Calculated properties

At the HSE06+D3(BJ) level, PtNO2F6 (Cmmm) (at a pressure of 6 GPa) (remark: doubtful) shows a calculated bandgap of 1.34 eV.

According to LDA, AgSrP (P63/mmc) (same cell size and shape as BaAgP) (remark: doubtful: the result may owe much to the strain of another method's geometry) has a calculated bandgap of 0.00 eV.

According to vdW-DF3-opt2, Hf3CN2 (Immm) (same cell size and shape as Hf3BN2) has a calculated bandgap of 0.00 eV.

According to r²SCAN, CuWTi (P4/nmm) ((110) in-plane biaxial strain of +1.2%) has a calculated bandgap of 0.00 eV.

According to HSE06, BiBaLi (P4/nmm) has a calculated bandgap of 0.67 eV.

According to HSE12s, ordered Ta0.5Nb0.5Ru2Rh (P4/mmm) has a calculated bandgap of 0.00 eV.

At the HSE06+D3(BJ) level, cinnabar (HgS) ((0001) in-plane biaxial strain of +1%) shows a calculated bandgap of 2.17 eV. When unstrained HgS (P3221) is measured, the band gap is 2.0 eV.

According to r2SCAN+SOC, Sn2MgBeAs4 (I-42m) has a calculated bandgap of 0.41 eV.

At the PBEsol level, CdPb3Te4 (C2/m) shows a calculated bandgap of 0.25 eV.

At the GW (G0W0@HSE06) level, InCsSe2 (C2/c) shows a calculated bandgap of 3.74 eV. Experimentally, InCsSe2 (phase not stated) has a band gap of 2.81 eV.

At the GW (G0W0@PBEsol) level, SrSc2HfO6 (R-3) shows a calculated bandgap of 6.19 eV.

At the HSE06 level, Ag2CuSr3As3 (R32) ((10-10) in-plane biaxial strain of -1%) shows a calculated bandgap of 0.00 eV.

According to r²SCAN, CuCrO2 (Cmcm) has a calculated bandgap of 1.93 eV. In the lab, CuCrO2 (R-3m) shows a band gap of 3.2 eV.

At the HSE06 level, Cs3Ag3Sb2 (R-3m) shows a calculated bandgap of 1.85 eV.

At the HSE06 level, Ag2Cu2Ca (I4/mmm) shows a calculated bandgap of 0.00 eV.

At the HISS+SOC level, LaRhP (I41md) (-0.8% uniaxial strain along [110]) shows a calculated bandgap of 0.00 eV. Experimentally, unstrained LaRhP (I41md) has a band gap of 0 eV (a metal, no gap).